DFT results

AM05 run on orthorhombic CoCu5 in Cmmm, no. 65 (remark: doubtful: it includes the strain energy of another functional's geometry) finished: formation energy = 0.12 eV per atom
r²SCAN run on rhombohedral K2PbSe2O8 in R-3m, no. 166 finished: highest zone-centre vibration of the computed cell = 897.4 cm⁻¹
r²SCAN run on tetragonal Ba2CrNbSO5 in I4mm, no. 107 (remark: not the ground state) finished: magnetic moment = 0.30 μB per atom
N12 run on orthorhombic BaSb2O6 in Pbam, no. 55 finished: lowest optical phonon at the zone centre (negative if imaginary) = 66.66 cm⁻¹
HISS run on tetragonal Hf2LiIn in P4/mmm, no. 123 finished: bulk modulus = 92 GPa
r²SCAN run on rock-salt InP in Fm-3m finished: volume = 20.8 Å³ per atom; vs lab value: InP (F-43m): volume = 25.27 Å³/atom (diffraction)
WC run on tetragonal WCo4Al3 in I4/mmm, no. 139 finished: density of states within about 0.2 eV of the Fermi level = 0.530 states/eV per atom, spin polarisation near the Fermi level = 15.04 %, largest spin moment on one atom = 0.685 μB
r²SCAN run on tetragonal Ta2AgPt5 in P4/mmm, no. 123 finished: calculated band gap = 0.00 eV
r2SCAN+rVV10 run on trigonal Zr2WS2Se4 in P3m1, no. 156 (remark: without LO-TO splitting) finished: highest zone-center phonon = 340 cm⁻¹
r²SCAN run on orthorhombic MnCo4InGa2 in Pmmm, no. 47 (remark: doubtful) finished: density of states within about 0.2 eV of the Fermi level = 0.406 states/eV per atom, spin polarisation near the Fermi level = 46.67 %, largest spin moment on one atom = 3.425 μB
evGW0@PBEsol run on hexagonal BeO in P6_3/m, no. 176 finished: calculated band gap = 9.29 eV; vs lab value: BeO (P63mc): band gap = 10.6 eV
r²SCAN run on KNbO3 in Amm2, +2.4% biaxial strain in the (001) plane finished: lowest optical phonon at the zone centre (negative if imaginary) = -228.7 cm⁻¹, mean electronic relative permittivity = 4.894, long-wavelength refractive index (mean over directions) = 2.212; vs lab value: unstrained KNbO3 (Amm2): electronic permittivity = 4.69, refractive index = 2.3
LDA run on L12 Mn3Ge in Pm-3m finished: lowest optical phonon at the zone centre (negative if imaginary) = 174.7 cm⁻¹
r²SCAN run on tetragonal AgCuMgSnTe4 in I-4, no. 82, +1% axial strain in the [001] direction finished: lattice constant a = 6.341 Å, lattice constant c = 12.66 Å, density = 5.382 g/cm³, mean distance to the nearest neighbour = 2.663 Å, shortest distance from Te to its first shell of neighbours = 2.579 Å, longest distance from Te to its first shell of neighbours = 2.821 Å
PBEsol+SOC run on trigonal GeSiC in P3m1, no. 156, 3 GPa finished: calculated band gap = 0.00 eV
MACE-MPA-0 (machine-learned potential) run on tetragonal Y4In2O in I4/mmm, no. 139 finished: elastic constant C44 = 19.08 GPa, Poisson's ratio (Hill average) = 0.284, longitudinal speed of sound in a polycrystal = 4.160 km/s, transverse speed of sound in a polycrystal = 2.286 km/s, elastic Debye temperature = 258.7 K
r²SCAN run on Hf2PdPt3Au2 in C222 finished: density = 18.02 g/cm³, mean distance to the nearest neighbour = 2.846 Å, lattice constant a = 5.747 Å, lattice constant b = 8.050 Å, lattice constant c = 5.746 Å, mean distance from Pd to its 12 nearest neighbours = 2.863 Å
PET-OMAD-S+D3(BJ) (machine-learned potential) run on tetragonal MgCdHg2Se4 in I-42m, no. 121, +0.8% axial strain in the [100] direction finished: energy relative to the unstrained cell = 0.122 meV/atom, uniaxial stress, positive in tension = 0.172 GPa
r2SCAN+D4 run on Ag2CuGaF6 in C2/m finished: static dielectric constant = 7.4
MACE-MPA-0 (machine-learned potential) run on tetragonal Sc2RhNi in P4/mmm, no. 123, in the unit cell of Sc2RhPd (remark: without LO-TO splitting) finished: highest zone-center phonon = 226 cm⁻¹
optB88-vdW run on triclinic Li2MgPbSe3S in P1, no. 1 finished: volume = 26.3 Å³ per atom
r²SCAN run on orthorhombic VNi2 in Cmcm, no. 63 finished: density of states within about 0.2 eV of the Fermi level = 0.684 states/eV per atom, spin polarisation near the Fermi level = 0.32 %, largest spin moment on one atom = 0.510 μB
r²SCAN run on rhombohedral Zn3Ga2Se6 in R3, no. 146 finished: volume = 24.0 Å³ per atom
SevenNet-l3i5 (machine-learned potential) run on orthorhombic Nb5Cr in Cmmm, no. 65, (010) in-plane biaxial strain of -2.4% finished: volume = 17.2 Å³ per atom